1. Bi2RuFeO6 [P4/mmm], at 10 GPa: OFR2 electronic DOS in a window of about ±0.2 eV centered on the Fermi energy 0.402 states/eV per atom, spin polarization near the Fermi level -57.43 %, largest on-site spin moment 3.413 Bohr magnetons
2. Sr3MgFe2O9 [P-3m1, no. 164], (0001) plane strained biaxially by -1.5%: PBEsol volume 11.0 Å^3/atom
3. CuSn2O3 [P4mm], -0.75% uniaxial strain along [110]: rev-vdW-DF2 electronic DOS in a window of about ±0.4 eV centered on the Fermi energy 0.285 states/eV per atom, energy difference ΔE with respect to the unstrained lattice 0.542 meV/atom, axial stress under uniaxial loading (tensile positive) -1.250 GPa
4. C18H12N4 [P-1, no. 2], under 1.5 GPa pressure: PBEsol+D3 (remark: doubtful) hole effective mass (harmonic mean over directions) 0.585 mₑ
5. Al2B3As3Sb2 [Imm2], +2% uniaxial strain along [010]: r²SCAN lattice parameter a 3.696 Å, unit cell dimension b 3.834 Å, c-axis lattice parameter 27.40 Å, mass per unit volume 4.745 g/cc, ⟨dNN⟩ 2.252 Å, smallest first-neighbour distance of aluminum 2.421 Å
6. TiPdGe [P-62m], +1.6% uniaxial strain along [0001]: r²SCAN volume 15.6 Å^3/atom; vs observed: unstrained TiPdGe (P-62m): volume 15.52 Å³/atom (293 K, diffraction)
7. Sn3Pb2Si3 [P3m1]: SCAN (remark: doubtful: it includes the strain energy of another functional's geometry) formation enthalpy 0.28 eV atom⁻¹
8. Nb5Te2 [I4/mmm, no. 139], (001) plane strained biaxially by -2%: PBEsol+DMFT maximum long-time d-shell magnetic moment in the paramagnetic phase 0.114 Bohr magnetons, maximum instantaneous local moment of a d shell 1.748 Bohr magnetons, QP mass enhancement 1.103
9. CoRu8 [I4/mmm, no. 139]: HSE06 (remark: doubtful: it includes the strain energy of another functional's geometry) formation enthalpy 0.27 eV atom⁻¹
10. Cs2CuAuCl2Br4 [I4/mmm, no. 139], -3% [100] uniaxial strain: HSE06 volume 33.4 Å^3/atom
11. Co7Al [Fm-3m], +1.6% biaxial strain in the (001) plane, other dimensions held: r²SCAN net spin moment 1.46 μB/atom
12. Ti2WPt3 [P3m1, no. 156], under 3 GPa pressure: r²SCAN-L net spin moment 0.20 μB/atom
13. InGaAl2Sb4 [P222, no. 16]: r²SCAN volume 24.5 Å^3/atom
14. Cu7Sn3 [C2/m]: MACE-MPA-0 (machine-learned potential) G_VRH 19.42 GPa, Hill-averaged Young's modulus 54.69 GPa, νH 0.408, vL (polycrystal) 3.791 km s⁻¹, aggregate shear-wave velocity VS 1.492 km s⁻¹, Debye temperature from elastic wave velocities 203.0 K
15. CaZnBiSb [I4/mmm, no. 139], (100) plane strained biaxially by +1%: r²SCAN volume 27.3 Å^3/atom
16. Pt2CoNiAl6 [Pm, no. 6], (001) plane strained biaxially by +4.5%: r²SCAN-L electronic DOS in a window of about ±0.2 eV centered on the Fermi energy 0.320 states/eV per atom